First-principles data

Compound; Symmetry; Case; Functional; Calculated Eg (direct) [eV]; lab value
Br1 Cl1 O4 Pb2 Sb2; Amm2; -; HSE06 hybrid DFT; 2.837; -
SiGe; R-3m; -; HLE16; 1.077; -
Ag1 As1 C1 O1; P21/m; -; TM; 1.682; -
Al2 Ga1 N3; P63mc; -; TASK; 4.651; Al2 Ga1 N3 (alloy, P63mc): band gap 4.87 eV (film, optical transmittance and reflectance)
Ga1 In2 N4 Y1; P-42m; -; DFT (PBEsol); 1.005; -
aluminum monoxycarbide; R-3m; +3% biaxial strain in the (11-20) plane; DFT (PBEsol); 0.217; -
K2 Pt1 S2; Cmc21; at 4 GPa; DD-r2SCANH; 3.489; -
Au3 Ta1 Te4; P-43m; -; mTASK; 1.876; -